dizirconium silicide [#140]
functional: SevenNet-l3i5 (machine-learned potential)
ΔEf: -0.77 eV per atom
expt.: formation enthalpy = -208.36 kJ/mol (298 K)

ordered In0.5Al0.5P [#115]
functional: WC
calculated smallest valence-to-conduction band gap at the same k-point: 1.668 eV
expt.: In0.5Al0.5P (alloy, F-43m): smallest direct gap = 2.61 eV (film, 6e+17 carriers per cm³, p-type cladding layer in laser structure, photoreflectance)

TiWC [P3m1]
functional: MACE-MPA-0 (machine-learned potential)
B0: 262 GPa

rocksalt strontium monosulfide [#225]
functional: PBEsol
shear modulus (VRH average): 34.62 GPa
VRH-averaged elastic modulus E: 85.38 GPa
elastic stiffness constant C11: 123.2 GPa
elastic stiffness constant C12: 18.36 GPa
elastic stiffness constant C44: 26.08 GPa

beta-cristobalite silicon(IV) oxide [#122], +1.5% biaxial strain parallel to (001)
functional: r2SCAN
energy difference ΔE with respect to the unstrained lattice: 0.401 meV atom⁻¹
half-trace of the in-plane stress tensor (compression negative): 0.630 GPa

half-Heusler LuPdSb
functional: PET-OMat-S (machine-learned potential)
remark: without LO-TO splitting
top zone-centre optical mode: 149 cm^-1

rock-salt RbI [Fm-3m]
functional: LDA
shear modulus (VRH average): 6.29 GPa
VRH-averaged elastic modulus E: 16.54 GPa
elastic stiffness constant C11: 38.06 GPa
elastic stiffness constant C12: 3.18 GPa
elastic stiffness constant C44: 2.66 GPa
Poisson's ratio (Voigt–Reuss–Hill average): 0.314
expt.: shear modulus = 5.02 GPa (rock salt, 300 K, Hill average of measured single-crystal constants, ultrasonic pulse), Young's modulus = 13.04 GPa (NaCl structure, polycrystal, 298 K, Voigt-Reuss-Hill average of single-crystal constants, from single-crystal elastic constants), C11 = 25.4 GPa (rock-salt), C12 = 3.82 GPa (cubic, single crystal, 300 K), C44 = 2.79 GPa (NaCl type, single crystal, 298 K), Poisson's ratio = 0.304 (rock salt, 295 K, Hill average of measured single-crystal constants, ultrasonic pulse)

MgLi2O2 [#164]
functional: PBE+D4
B0: 111 GPa

BeCdSSe [#156]
functional: GLLB-SC
electron effective mass m*: 0.20 m0

rock-salt ScAs [Fm-3m]
functional: PET-OMAD-S (machine-learned potential)
B0: 89 GPa

ScB3N4 [#215]
functional: PBE
harmonic mean of the directional hole effective masses: 1.682 m0

TiNbMo2 [#225]
functional: PBEsol
remark: doubtful
e-ph coupling constant: 0.637

calcium fluosilicate [#225]
functional: PBEsol
B0: 69 GPa

GaBAs2 [#115], uniaxial strain ε = -1.2% along [110]
functional: SCAN
cell volume per atom: 17.7 Å^3/atom

half-Heusler TiRhSb
functional: r2SCAN
cell volume per atom: 19.0 Å^3/atom

zinc-blende InP [F-43m], at 8 GPa
functional: PBEsol+D3(BJ)
cell volume per atom: 22.9 Å^3/atom
expt.: InP (F-43m) at ambient pressure: volume = 25.03 Å³/atom (diffraction)